DFT results

Formula  Space group  System  Theory  Cell volume per atom [A^3/atom]  lab value
δ-NbNi3  -  -3% biaxial strain in the (001) plane  PET-MAD-S 1.6 (machine-learned potential)  11.7  unstrained NbNi3 (Pmmn): volume 12.32 Å³/atom (diffraction)
NaAlCrO4  P213  -  PBE+U  16.1  -
zinc-blende BP  #216  +1.5% biaxial strain in the (001) plane  LDA  11.6  unstrained BP (F-43m): volume 11.77 Å³/atom (diffraction)
CoAgCu  #156  -4.5% biaxial strain in the (0001) plane  MACE-MPA-0 (machine-learned potential)  13.0  -
ferroelectric orthorhombic ZrO2  -  at 7.5 GPa  PET-OMAD-S (machine-learned potential)  10.8  ZrO2 (Pca21) at ambient pressure: volume 11.28 Å³/atom (diffraction)
ordered In0.2Ga0.8As  #82  -  GGA-PBEsol  23.7  -
WMoN2  P63/mmc  -0.75% uniaxial strain along [0001]  GGA-PBEsol  9.9  -
InGa2PSb2  #44  -  SevenNet-0 (machine-learned potential)  28.6  -
TeMoO6  #25  -  GGA-PBE  14.1  -
ordered Sn0.5Si0.5S2  #42  -  MACE-MPA-0 (machine-learned potential)  29.8  -
Ti3Al  P63/mmc  -  LDA  15.6  volume 16.72 Å³/atom (300 K, diffraction)
Ag3Bi  #25  -  GGA-PBEsol  20.0  -
cubic CsSnI3  #221  -  LDA  43.7  CsSnI3 (Pnma): volume 43.59 Å³/atom (300 K, diffraction)
KNbSe3  R3m  -  MACE-MPA-0 (machine-learned potential)  28.2  -
Hf3Zr4N7  #12  +1% biaxial strain in the (100) plane  GGA-PBE  12.1  -
Y2Sc3N5  #166  -1% uniaxial strain along [0001]  GGA-PBEsol  12.3  -